Simulation summary

Crystal  Space group  Case  Theory  Remark  Result  experimental value
Zn2GaAl3O8  R-3m  +2.4% biaxial strain in the (0001) plane, other dimensions held  r²SCAN+D4  -  E$_{strain}$ 16.57 meV atom⁻¹; ⟨σ$_∥$⟩ (tension positive) 11.00 GPa  -
monoclinic Nb$_2$V$_2$CN$_3$  Pm  -  PBEsol  -  formation energy -1.0 eV atom⁻¹  -
rock-salt VC  Fm-3m  -  SCAN  -  calculated band-gap energy 0.0 eV  band gap = 0 eV (NaCl type, a metal, no gap)
Mg2Cd3S5  R3m  -0.75% biaxial strain in the (0001) plane  PET-OMAD-S (machine-learned potential)  -  V/N 24 Å³ per atom  -
orthorhombic NbMo$_2$Ir  Ama2  -  r2SCAN  -  formation energy -0.2 eV atom⁻¹  -
monoclinic HfZrO$_4$ (HZO)  Pc  -  PBEsol  -  highest phonon frequency at q = 0 for the cell used in the calculation 746.2 cm-1; enthalpy of mixing ΔH$_{mix}$ from the P21/c end members HfO$_2$ and ZrO$_2$ 0.459 meV atom⁻¹  -
tetragonal Sr$_2$MgZn  P4/mmm  +2.25% shear strain between [100] and [001]  r2SCAN  -  average nearest-neighbor distance 3.410 Å; shortest Sr–neighbor distance in the first coordination shell 3.340 Å; first-shell Sr bond distance (max.) 3.937 Å  -
orthorhombic Ta$_2$MoWN$_4$  Amm2  -  HSE06  -  V/N 10 Å³ per atom  -
CdIn2SiN4  I-42m  at 10 GPa  HSE06  -  calculated band-gap energy 1.8 eV  -
cubic BaNbO$_3$  -  -  SevenNet-0 (machine-learned potential)  -  V/N 14 Å³ per atom  volume = 13.18 Å³/atom (diffraction)
monoclinic MgPb$_2$SnSe$_4$  C2/m  at 3 GPa  LDA (VWN)  doubtful: the gap is so narrow that the bands may be crossed or inverted  calculated lowest direct band-gap energy E$_{dir}$ 0.364 eV  -
orthorhombic Ti$_3$Pt$_3$PbSi$_2$  Imm2  -  HSE06  -  calculated band-gap energy 1.5 eV  -
monoclinic KNaLi$_2$Be$_4$Sb$_3$P  Cm  -  r2SCAN  doubtful: this method may have relaxed the cell to another structure than the given one  V/N 20 Å³ per atom  -
monoclinic Na$_2$Cu$_2$SnTe$_4$  C2/m  -  LDA  doubtful: it includes the strain energy of another functional's geometry  formation energy -0.4 eV atom⁻¹  -
tetragonal Na$_2$MgZnAs$_2$  P-4m2  -  PBEsol  -  single-crystal elastic constant C13 19.92 GPa; single-crystal elastic constant C33 68.10 GPa; single-crystal elastic constant C44 19.62 GPa; polycrystalline Poisson's ratio ν (Hill average) 0.249; longitudinal wave velocity of the polycrystalline aggregate 4.319 km/s; transverse acoustic velocity v$_T$ in polycrystalline form 2.498 km/s  -
normal spinel magnesium aluminum oxide  -  -3% uniaxial strain along [111]  PBEsol+D3(BJ)  -  calculated lowest direct band-gap energy E$_{dir}$ 5.260 eV  -